First-principles data

ordered Si₃.₅Ge₀.₅C₃ in #160 by rev-vdW-DF2 => volume 12.0 Å³/atom
MnFe2Pt4Ni5 in Pmm2, +1.5% uniaxial strain along [100] by DFT (PBEsol) => lattice constant a 3.719 Å, lattice constant b 3.664 Å, lattice constant c 11.00 Å, density 13.75 g/cm³, mean distance to the nearest neighbour 2.537 Å, shortest distance from Ni to its first shell of neighbours 2.428 Å
alpha-tin(II) oxide in #129 by rev-vdW-DF2 => volume 17.9 Å³/atom; vs experiment: volume 17.46 Å³/atom (diffraction)
TiSiO₄ (titanium orthosilicate) in #65, +0.8% (010) biaxial strain by GW (G0W0@PBE) => calculated band gap 2.77 eV
HfSiC₂ in #187 by DFT-LDA => density of states within about 0.2 eV of the Fermi level 0.180 states/eV per atom, mean Fermi velocity 4.738 10⁵ m/s
Cd₇S₂Se₅ in #166 by DFT (PBE) => volume 22.9 Å³/atom
SnZrPb₂O₆ in #38 by DFT (PBEsol) => volume 14.1 Å³/atom
Al₇Cu₃Co₂Ru₂ in #99, +2.4% biaxial strain in (001), no Poisson relaxation by DFT (PBE) => net moment 0.02 μB/atom
ordered In₀.₇₅Ga₀.₂₅As in #25 by optB88-vdW => calculated band gap 0.00 eV; vs experiment: In0.75Ga0.25As (alloy, F-43m): band gap 0.57 eV (13 K, photoluminescence)
CoNa₂S₂O₆ in #12 by PBE+U => volume 12.4 Å³/atom; vs experiment: CoNa2S2O6 (P212121): volume 13.35 Å³/atom (100 K, diffraction)
B2 RuAl in Pm-3m by DFT-LDA (remark: without LO-TO splitting) => top optical phonon 326 cm-1
CuAu-I ordered In₀.₅Ga₀.₅As in #115 by DFT (PBEsol) (remark: doubtful) => elastic constant C44 41.55 GPa, Poisson's ratio (Hill average) 0.292, Vickers hardness (empirical estimate) 4.576 GPa, longitudinal speed of sound in a polycrystal 4.355 km/s, transverse speed of sound in a polycrystal 2.358 km/s, elastic Debye temperature 266.3 K
Al₆PAs₃Sb₂ in #8 by DFT-LDA => mean electron mass 0.35 m_e
PbSeO3 in P21/m, +0.8% biaxial strain in the (001) plane by rVV10 => volume 16.5 Å³/atom; vs experiment: unstrained PbSeO3 (P21/m): volume 15.93 Å³/atom (diffraction)
CdGePAs in #160, uniaxially strained by -2% along [0001] by PET-OMAD-S (machine-learned potential) => volume 24.0 Å³/atom
NiCu₁₁ in #187 by DFT (PBEsol) => energy of formation 0.02 eV/atom
Zn₇S₄Se₃ in #160, ordered R3m structure with 43% unlike-atom pairs by DFT (PBE) => calculated band gap 1.58 eV
Ag₂SiO₃ (silver metasilicate) in #63 by DFT (PBEsol) => hole mass (harmonic mean over directions) 1.117 m_e
monoclinic hafnium(IV) oxide, -1.5% (100) biaxial strain by HSE06@PBE => calculated smallest direct gap 5.831 eV; vs experiment: unstrained HfO2 (monoclinic, P21/c): smallest direct gap 5.61 eV (powder, 300 K, diffuse reflectance)
PbCsBr₂I in #123, [110] axis strained by +1.6%, remaining dimensions unchanged by DFT (PBEsol) => mean distance to the nearest neighbour 3.238 Å, shortest distance from I to its first shell of neighbours 3.141 Å, longest distance from I to its first shell of neighbours 3.141 Å
Sn₂MgO₅ in #63 by LAK (remark: doubtful) => hole mass (harmonic mean over directions) 1.529 m_e
ordered SrZr₀.₅Ti₀.₅O₃ in #38 by DFT (PBE) (remark: doubtful) => mean electron mass 0.79 m_e
ScGaO3 in R32, at 8 GPa by GLLB-SC => calculated smallest direct gap 6.707 eV
ordered Hf₀.₅Ti₀.₅O₂ in #166 by DFT (PBE) => density 7.903 g/cm³, mean distance to the nearest neighbour 2.112 Å, lattice constant a 3.528 Å, lattice constant c 16.98 Å, mean distance from the Ti site to its 8 nearest neighbours 2.121 Å; vs experiment: Hf0.5Ti0.5O2 (Pbcn): density 7.21 g/cm³